optB86b-vdW gives Bh-ordered CoPt an energy of formation of -0.01 eV/atom. Experimentally, CoPt (P4/mmm) has a formation enthalpy of -25 kJ/mol (thermochemical compilation).
PET-OMat-S+D3(BJ) (machine-learned potential) gives ordered Hf0.75Zr0.25O2 (space group P-42m, tetragonal) (uniaxially strained by -1% along [001]) an energy relative to the unstrained cell of 0.974 meV/atom and a uniaxial stress, positive in tension of -2.922 GPa.
PBEsol gives ordered Ga0.5Al0.5N (space group C2/m, monoclinic) (at the lattice parameters of ScAlN2) a static permittivity of 83.1.
r2SCAN gives Ca2InNiO5 (space group Ima2, orthorhombic) a calculated gap between filled and empty bands at the mesh's k-points, which can be wider than the band gap (0 if under 0.1 eV) of 0.00 eV.